Computed values

r²SCAN+rVV10 gives Sc2BiTe [Pbcm, #57] an average volume per atom of 26.4 Å³ per atom. r2SCAN gives a (310) slab of Tl2ZnSnTe4 [I-42m, #121] a surface formation energy of 0.24 J/m^2. r2SCAN predicts that a (0001) slab of Pb2SbCl [R-3m, #166] has an ionization potential of 4.56 eV. r2SCAN predicts that a (010) slab of Zr3Co2Ge3 [Cmcm, #63] has a surface formation energy of 1.48 J/m^2. r²SCAN+rVV10 gives the Vac_Si⁰ defect in Ag2CdSiTe4 [I-4, #82] (Si-rich conditions) a formation energy of 2.24 eV. DD-r²SCANH with spin-orbit coupling gives xenotime-type LuAsO4 a calculated band gap of 7.58 eV. r²SCAN+rVV10 gives La9InTe14 [P1] a calculated band gap of 0.17 eV. r2SCAN gives AlB2-type NbB2 a ρ_calc of 6.87 g/cm^3, an energy above the convex hull of competing phases of 2 meV/atom, a cohesive energy (E_coh) of 7.03 eV/atom and a Fermi-level density of states of 0.33 per eV per atom. Experiment gives it a density of 7 g/cm³ (ε, hexagonal, theoretical density) and a cohesive energy of 7.05 eV per atom (hexagonal, atomization energy from thermochemical data at 298 K). r2SCAN gives ZnSiAsP [I2_12_12_1, #24] a calculated band gap of 1.41 eV. r²SCANh predicts that TiAl35As18P18 [Pm, #6] has an enthalpy of formation of -0.70 eV/atom. r²SCAN, against HSE06's band edges gives the Cu_i defect in Al2Ge2O7 [C2/c, #15] a depth of the donor charge transition level from the CBM of 1.00 eV, an EA − EV of 4.63 eV and a depth of the deepest CTL from the closest band edge of 1.55 eV. r²SCANh gives YIn7Al24P32 [P-43m, #215] an average volume per atom of 21.8 Å³ per atom. r²SCAN+rVV10 gives interstitial Cu in CuGeAsTe [R3m] (remark: with one Ge atom pushed out of its site) a volume occupied by a single inserted Cu atom of 6.0 Å³. r2SCAN gives Cu3Au-type La3In a calculated band gap of 0.00 eV. As measured, it has a band gap of 0 eV (a metal, no gap). HSE06+D3 gives RuSeS [P2_13, #198] a calculated band gap of 1.58 eV. an estimate of Ce³⁺'s light (PBEsol ΔSCF and a learned potential's force constants, scaled to measurement) predicts that Y4Zr3O12 [P-1, #2] has a predicted energy of the 5d–4f luminescence of Ce³⁺ of 2.56 eV. r2SCAN gives Sr2IrSi [R3m, #160] an average volume per atom of 31.4 Å³ per atom. r²SCAN+rVV10 predicts that La2MgCu2 [P4/mbm] has an average volume per atom of 24.3 Å³ per atom. When it is measured, the volume is 24.86 Å³/atom (diffraction). r2SCAN gives ordered MnCoGe0.25Si0.75 [Pm, #6] an elongation of the equilibrium crystal habit of 1.106, a degree of flatness of the equilibrium particle shape of 1.07, a weighted surface energy of the Wulff shape of 1.92 J/m^2, a formation energy ΔEf for a 5 nm crystallite of -0.214 eV/atom and a Wulff shape sphericity Ψ of 0.95. r2SCAN predicts that Sr2Mn3O8 [R-3m, #166] has an average volume per atom of 12.6 Å³ per atom. r2SCAN gives Ga2AlAsTe3 [Cm, #8] an average volume per atom of 29.1 Å³ per atom. r²SCAN+rVV10 predicts that TaTe4 [P4/mcc] has a bulk modulus B0 of 43 GPa. r²SCAN+rVV10 gives C6H10O2N2·H2O [P-1, #2] an average volume per atom of 8.0 Å³ per atom. As measured, C6H10O2N2·H2O (P-1) has a volume of 8.55 Å³/atom (diffraction). r2SCAN gives TbPdGe [Imm2] a G of 50 GPa and a Young modulus of 130 GPa. r²SCAN+rVV10 predicts that La5Te4I [I4/m, #87] has a bulk modulus B0 of 57 GPa. r2SCAN predicts that CeCo2Si2 [I4/mmm, #139] has a bulk modulus B0 of 129 GPa. r2SCAN predicts that a (010) slab of SrPbO3 [P-1, #2] has a surface formation energy of 0.72 J/m^2. HSE06 gives PbCu2O2 [C2/c, #15] a calculated band gap of 1.59 eV. In the lab, it shows a band gap of 1.7 eV (powder, optical measurement). r2SCAN gives the (001) surface of Sr3Cu3Zn [Imm2] (remark: on the first side of (001), next to Sr and Zn) a dissociative adsorption barrier of gas-phase H2 (r2SCAN) of 0.202 eV, a r2SCAN TS energy for H2 dissociation relative to the gas-phase molecule and clean surface of 0.20 eV and a dissociative chemisorption energy of H2 with fragments on neighbouring sites at the r²SCAN level of -0.82 eV. r2SCAN gives Fe2CoB2 [P4/mbm, #127] a maximum local moment m_max of 2.35 μB, a magnetization of 1.68 T, an absolute spin polarisation at the Fermi level of 45 % and a min(E_non-FM) − EFM of 116 meV per magnetic atom. r²SCAN, over all directions predicts that BiAlSe3 [Ama2] has a CBM effective mass of 0.36 mₑ. r2SCAN predicts that CuIn3P2Te2 [Fmm2, #42] has a ρ_calc of 5.40 g/cm^3, an energy above the convex hull of competing phases of 29 meV/atom and a cohesive energy (E_coh) of 3.14 eV/atom.